Computed values

* Al$_2$B$_2$N$_3$P [Pmm2]: GW (G₀W₀@PBEsol) calculated direct band gap 2.310 eV
* ordered Mo$_{0.5}$W$_{0.5}$Te$_2$ [P$\bar{6}$m2]: DFT (LDA) calculated direct band gap 0.792 eV
* TiSi3O8 [C2], on the lattice of GeSi3O8: DFT-HSE06 calculated direct band gap 6.416 eV
* Au4NF [P-43m], at 10 GPa: B3LYP calculated direct band gap 1.267 eV
* HfTiO4 [Pc], +0.5% uniaxial strain along [100]: DFT-PBE calculated direct band gap 2.883 eV
* LiO$_4$I, isolated sheet: DFT (LDA) calculated direct band gap 2.412 eV
* cubic KNbO$_3$: rSCAN calculated direct band gap 2.422 eV
* ε-InSe [P$\bar{6}$m2], ε$_{biax}$ = -3% in the (0001) plane: HSE03 calculated direct band gap 1.474 eV [experiment: unstrained InSe (P-6m2): band gap 1.31 eV (4 K, near-band-edge photoluminescence peak)]
* PbZrO$_3$ [Amm2], ε$_{biax}$ = +0.5% in the (010) plane: GLLB-SC calculated direct band gap 5.019 eV
* Sn$_3$ZnO$_4$ [Pmm2], -2.25% equibiaxial strain in (001), other strain components zero: HSE06@PBE calculated direct band gap 2.083 eV
* SrPbAsBr [Pmm2]: PBE0@PBE calculated direct band gap 2.345 eV
* TlSnF3 [Pm-3m]: WC calculated direct band gap 1.542 eV
* β-AgAlO$_2$, +2.4% equibiaxial strain in (010), other strain components zero: WC calculated direct band gap 0.896 eV
* PbZnS$_2$ [R$\bar{3}$m], at 6 GPa: DFT-HSE06 calculated direct band gap 1.614 eV
* Mg$_2$CrWO$_8$ [Amm2]: HSEsol calculated direct band gap 3.851 eV
* BiSbSe$_2$Te [R3m], ε$_{biax}$ = +1.2% in the (0001) plane: B3LYP calculated direct band gap 0.971 eV [experiment: unstrained BiSbSe2Te (alloy, R-3m): band gap 0.26 eV (5 K, onset of infrared transmittance)]